DFT results

According to r²SCAN, monoclinic Ni-Cu-Zn compound NiCu8Zn3 (Pm) has an elastic stiffness constant C11 of 182 GPa, an elastic stiffness constant C12 of 133 GPa, an elastic stiffness constant C13 of 139 GPa, an elastic stiffness constant C22 of 242 GPa, an elastic stiffness constant C23 of 76.6 GPa and an elastic stiffness constant C33 of 242 GPa.
According to r2SCAN+rVV10, GeAsSe (C2/m) has an elastic stiffness constant C44 of 24.3 GPa, an elastic stiffness constant C55 of 17.8 GPa, an elastic stiffness constant C66 of 4.9 GPa, an elastic stiffness constant C15 of 3.3 GPa, an elastic stiffness constant C25 of -3.7 GPa and an elastic stiffness constant C35 of 6.8 GPa.
According to r²SCAN, orthorhombic V-Ni-Ru compound V5NiRu6 (Immm) has an elastic stiffness constant C44 of 120 GPa, an elastic stiffness constant C55 of 65.5 GPa and an elastic stiffness constant C66 of 118 GPa.
At the r²SCAN level, K2TiSi3O9 (R3) shows an elastic stiffness constant C11 of 115 GPa, an elastic stiffness constant C12 of 30.4 GPa, an elastic stiffness constant C13 of 17.6 GPa, an elastic stiffness constant C33 of 90.4 GPa, an elastic stiffness constant C44 of 46.3 GPa and an elastic stiffness constant C14 of -6.3 GPa.
At the r²SCAN level, monoclinic La-Ru compound La5Ru (C2/m) shows an elastic stiffness constant C46 of -5.5 GPa.
According to r2SCAN+U, YIG (Fe5Y3O12) has an elastic stiffness constant C11 of 269 GPa, an elastic stiffness constant C12 of 113 GPa and an elastic stiffness constant C44 of 75.6 GPa. Experiment gives it a C11 of 268 GPa (garnet, 298 K), a C12 of 110.6 GPa (garnet, 298 K) and a C44 of 76.6 GPa (298 K, ultrasonic velocities).
At the r2SCAN+rVV10 level, triclinic C20H14F4O4 (P-1) shows an elastic stiffness constant C24 of -29.8 GPa, an elastic stiffness constant C25 of 0.0 GPa, an elastic stiffness constant C26 of -0.8 GPa, an elastic stiffness constant C34 of -7.8 GPa, an elastic stiffness constant C35 of -3.5 GPa and an elastic stiffness constant C36 of 0.0 GPa.
At the r²SCAN level, orthorhombic Sc5SbS4 (Immm) shows an elastic stiffness constant C44 of 35.4 GPa, an elastic stiffness constant C55 of 95.3 GPa and an elastic stiffness constant C66 of 34.9 GPa.
According to r²SCAN, trigonal Sc-Pd-Zn compound Sc3PdZn2 (P-3m1) has an elastic stiffness constant C11 of 163 GPa, an elastic stiffness constant C12 of 67.7 GPa, an elastic stiffness constant C13 of 52.0 GPa, an elastic stiffness constant C33 of 175 GPa, an elastic stiffness constant C44 of 39.5 GPa and an elastic stiffness constant C14 of 15.5 GPa.
At the r²SCAN level, orthorhombic Y-Cu-Zn compound YCu2Zn5 (Immm) shows an elastic stiffness constant C11 of 104 GPa, an elastic stiffness constant C12 of 82.8 GPa, an elastic stiffness constant C13 of 80.7 GPa, an elastic stiffness constant C22 of 149 GPa, an elastic stiffness constant C23 of 70.3 GPa and an elastic stiffness constant C33 of 139 GPa.
At the r²SCAN level, orthorhombic Ta3Mo2B6 (tantalum molybdenum boride) (Cmmm) shows an elastic stiffness constant C11 of 577 GPa, an elastic stiffness constant C12 of 205 GPa, an elastic stiffness constant C13 of 180 GPa, an elastic stiffness constant C22 of 519 GPa, an elastic stiffness constant C23 of 216 GPa and an elastic stiffness constant C33 of 529 GPa.
According to r²SCAN, Y4GeAs2 (I-42d) has an elastic stiffness constant C11 of 141 GPa, an elastic stiffness constant C12 of 40.8 GPa, an elastic stiffness constant C13 of 44.8 GPa, an elastic stiffness constant C33 of 145 GPa, an elastic stiffness constant C44 of 30.4 GPa and an elastic stiffness constant C66 of 32.3 GPa.